Calculated properties

Compound & Symmetry & System & Method & Calculated bandgap energy [eV] & measured \\
\hline
Ta₇Pt & I4/mmm, #139 & - & HSE06 & 0.0 & - \\
ordered Cd₀.₇₅Zn₀.₂₅Te & Amm2, #38 & uniaxially strained by +3% along [100] & HSE06 & 1.5 & - \\
BaPt₂Ni & R-3m, #166 & using the BaIr₂Ni cell parameters & LDA & 0.0 & - \\
HgIn₂SnI₄ & C2/m, #12 & - & HSE06 & 1.9 & - \\
3R-CuGaO₂ & - & (10-10)-plane biaxial strain: +0.5% & SCAN & 1.2 & unstrained CuGaO2 (R-3m): band gap 2.55 eV (powder, optical absorption) \\
Sr₂Mg₃O₅ & Immm, #71 & - & LDA (VWN) & 1.8 & - \\
CdHgZn₂S₄ & R3m, #160 & - & HSE06 & 1.7 & - \\
K₂PbHfTe₄ & P2/m, #10 & pressurized to 2 GPa & BLYP & 0.4 & - \\